Calculated properties

formula	space group	system	measured	functional	remark	volume [Å³ per atom]
AuCuIn2Sb4	P3m1	-	-	PBEsol	-	24.5
Cd<sub>5</sub>Be<sub>2</sub>S<sub>6</sub>Se	R3m	-	-	PET-OMat-S+D3(BJ) (machine-learned potential)	-	22.2
wurtzite-stannite Ag<sub>2</sub>HgSnSe<sub>4</sub>	-	ε_[010] = +3%, uniaxial	unstrained Ag2HgSnSe4 (Pmn21): volume = 27.13 Å³/atom (diffraction)	PBEsol	-	27.6
Hf<sub>2</sub>ScN	P6<sub>3</sub>/mmc	-	-	PET-OMat-S (machine-learned potential)	-	17.8
Ga3B5N5P3	P3m1	-	-	rev-vdW-DF2	-	11.1
In<sub>5</sub>AlN<sub>4</sub>P<sub>2</sub>	P3m1	-	-	PET-OMAD-S (machine-learned potential)	-	17.5
carbon dioxide	Pa-3	-	volume = 14.82 Å³/atom (150 K, diffraction)	rVV10	doubtful: two programs disagree under rVV10	13.9
HfZrCo2Cu2Zn2	P-4m2	-	-	PBEsol	-	13.8